1. cubic ThRh<sub>3</sub>B (Pm-3m): r2SCAN mean atomic volume 15.4 Å^3/atom
2. orthorhombic GeS (Pnma): r²SCAN+D4 mean atomic volume 21.3 Å^3/atom; vs measured: volume = 20.48 Å³/atom (diffraction)
3. Yb2Pd2Cd (P4/mbm): r2SCAN mean atomic volume 21.7 Å^3/atom
4. rhombohedral Fe<sub>4</sub>CoSi<sub>5</sub> (R-3m): r2SCAN mean atomic volume 10.2 Å^3/atom
5. rhombohedral SiTe (R-3m): r²SCAN+D4 mean atomic volume 26.0 Å^3/atom
6. TaGa3 (I4/mmm): r2SCAN mean atomic volume 15.6 Å^3/atom; vs measured: volume = 16.05 Å³/atom (diffraction)
7. MgNi6Sb (Fm-3m): r2SCAN mean atomic volume 12.1 Å^3/atom
8. tetragonal RbNi<sub>2</sub>Se<sub>2</sub> (I4/mmm): PBE mean atomic volume 21.9 Å^3/atom
9. hexagonal Tb<sub>2</sub>ThAl<sub>6</sub> (P6/mmm): r2SCAN mean atomic volume 21.6 Å^3/atom
10. rhombohedral BaCeN<sub>2</sub> (R-3m): r2SCAN mean atomic volume 18.7 Å^3/atom
11. 2H-CuInO<sub>2</sub>: r2SCAN mean atomic volume 13.7 Å^3/atom; vs measured: CuInO2 (R-3m): volume = 13.60 Å³/atom (diffraction)
12. CaIn2Te4 (Cccm): r²SCAN+rVV10 mean atomic volume 33.9 Å^3/atom
13. Sr₂IrI₂ (P3̄m1): rev-vdW-DF2 mean atomic volume 37.2 Å^3/atom
14. D022 NbPd<sub>3</sub>: PBE mean atomic volume 15.6 Å^3/atom; vs measured: volume = 14.90 Å³/atom (diffraction)
15. tetragonal In<sub>2</sub>ZrBr<sub>6</sub> (I4/m): r²SCAN+rVV10 mean atomic volume 31.4 Å^3/atom
16. rhombohedral ScAlO<sub>3</sub> (R3m): r²SCAN+rVV10 mean atomic volume 10.3 Å^3/atom; vs measured: ScAlO3 (Pnma): volume = 9.30 Å³/atom (293 K, diffraction)
17. rhombohedral KNaMg<sub>2</sub>Cl<sub>6</sub> (R3): r²SCAN+rVV10 mean atomic volume 22.9 Å^3/atom
18. SrYPd2 (R3): LDA mean atomic volume 23.4 Å^3/atom
19. Pa3Si (Pm-3m): PBE mean atomic volume 22.1 Å^3/atom
20. rhombohedral In<sub>2</sub>Ti<sub>5</sub>N<sub>4</sub> (R-3m): r2SCAN mean atomic volume 12.4 Å^3/atom
21. orthorhombic UIn<sub>5</sub> (Cmmm): r2SCAN mean atomic volume 25.4 Å^3/atom
22. tetragonal Mg<sub>2</sub>ZnCl<sub>6</sub> (I-42d): r2SCAN mean atomic volume 27.8 Å^3/atom
23. trigonal CdIBr (P-3m1): r²SCAN+rVV10 mean atomic volume 32.2 Å^3/atom
24. trigonal NaPbIO<sub>6</sub> (P312): HSE06+D3 mean atomic volume 13.7 Å^3/atom